| Crystal | Symmetry | System | Theory | Remark | Conduction band minimum below the vacuum level [eV] | expt. |
|---|---|---|---|---|---|---|
| cerussite (lead(II) carbonate) | - | (010) face, 10.5 Å thick layer | SCAN | - | 3.35 | - |
| Sc6Se3Te2S4 | - | free-standing 2D crystal | GGA-PBE | - | 4.94 | - |
| 3C-aluminium nitride | - | (110) face, 6.2 Å thick layer | r²SCAN+D3(BJ) | - | 2.90 | AlN (P63mc): electron affinity = 1.9 eV |
| monoclinic indium gallium selenide InGa2Se3 | Cm, no. 8 | free-standing 2D crystal, 1-layer slab | r²SCAN+D3(BJ) | doubtful | 3.86 | - |
| alpha-germanium(II) selenide | Pnma, no. 62 | free-standing 2D crystal, 1-layer slab | LDA | - | 3.71 | GeSe (Pnma): electron affinity = 4.27 eV (ionisation energy less the band gap) |
| orthorhombic ordered In0.4Al0.6As | Imm2, no. 44 | (100) face, 6.2 Å thick layer | LDA | - | 4.92 | - |
| MoWS4 | - | sheet | HSE | - | 3.86 | - |
| tetragonal ordered Ga0.8Al0.2As | I-4, no. 82 | (100) face, 13.5 Å thick layer | GGA-PBEsol | - | 3.57 | - |
| monoclinic hafnium zirconium tin selenide HfZrSnSe6 | Cm, no. 8 | free-standing 2D crystal, 2-layer-thick film | LDA | - | 5.70 | - |
| 3C-SiC | F-43m | (110) surface, 18.6 Å film, hydrogen-capped | vdW-DF | - | 3.44 | - |
| chalcopyrite CuGaSe2 | I-42d | (110) surface, 7.8 Å film | r²SCAN | - | 3.75 | CuGaSe2 (I-42d): electron affinity = 4 eV |
| InAlSb2 | R3m | (11-20) surface, 4.4 Å film | GGA-PBEsol | - | 3.60 | - |
| rhombohedral ordered Mo0.25W0.75S2 | R3m, no. 160 | free-standing 2D crystal, 1-layer slab | GGA-PBEsol | - | 4.04 | - |
| hexagonal BN (boron nitride) | P-6m2, no. 187 | free-standing 2D crystal, 1-layer slab | WC | - | 1.23 | BN (cubic, F-43m): electron affinity = -0.3 eV |
| trigonal ordered In0.5Ga0.5Se | P-3m1, no. 164 | free-standing 2D crystal, 3-layer-thick film | PBEsol+D3(BJ) | doubtful | 4.78 | - |
| tetragonal SnS2 (stannic sulfide) | I-42d, no. 122 | (110) face, 7.6 Å thick layer | LDA | - | 5.14 | SnS2 (P-3m1): electron affinity = 4.2 eV |